Calculated properties

formula; symmetry; case; observed; theory; remark; result
LiAlTe2; I-42d; -; -; the study of doping limits (r2SCAN, against HSE06's band edges); -; "n-type doping limit (E_CBM − EF) 0.86 eV; p-type doping limit relative to the valence band maximum 0.29 eV; larger of the n-type and p-type doping limits 0.86 eV"
zinc polonide; F-43m, #216; -; -; HSE06; -; "calculated smallest direct gap 0.54 eV; bandgap calculated with spin–orbit coupling (SOC) 0.00 eV"
Mg2GeS4; Pnma; -; -; HSE06; -; calculated smallest direct gap 3.59 eV
LaBiO4; C2/c; -; -; HSE06; -; "calculated smallest direct gap 2.47 eV; bandgap calculated with spin–orbit coupling (SOC) 2.49 eV"
manganese bismuth selenide; C2/m, #12; -; -; r2SCAN+rVV10; -; electron band mass 0.32 m₀
Zr7VMo8O32; C2, #5; -; -; r2SCAN+U; -; "crystal density 6.50 g/cc; energy relative to competing phases 62 meV atom⁻¹"
2H-copper(I) aluminate(10-10); P63/mmc, #194; -; -; PET-MAD; -; adsorption energy of intact NH3 from a machine-learned potential, with geometries optimized by the same potential -0.98 eV
La3Ni2Ga2(111); Pbcm, #57; treated as non-magnetic; -; r2SCAN; -; work function 2.69 eV
Magnéli phase tetravanadium heptoxide(120); -; -; -; r2SCAN+U+rVV10; -; ionization potential (IP) 5.07 eV
RbGd2CuSe4; Cmcm; -; volume = 26.63 Å³/atom (diffraction); r2SCAN; -; volume per atom 26.9 Å³ per atom
RbAlSi3O8; P-1, #2; -; -; r2SCAN+rVV10; -; volume per atom 14.2 Å³ per atom
Ca4CuGa3; Pmm2, #25; -; -; r2SCANh; -; magnetization M 0.00 μB/atom
ScMgCd14(101); P4/mmm, #123; -; -; RPBE; relaxed again to a volume 10% larger than its try's; "RPBE adsorption energy of H 0.04 eV; RPBE adsorption energy of O -0.99 eV; hydrogen adsorption energy minus oxygen adsorption energy calculated with the RPBE functional 1.03 eV"
Mn5O8; C2/m; neutral Mn vacancy; -; r2SCANh; -; vacancy-induced change in total magnetic moment 3 Bohr magnetons
Y3InN(210); Pm-3m, #221; -; -; r2SCAN; -; surface energy σ 1.49 J/m2
CdPtRh2O6; Cmmm, #65; V_{Cd}^{×}; -; r2SCAN; -; vacancy-induced change in total magnetic moment -3.37 Bohr magnetons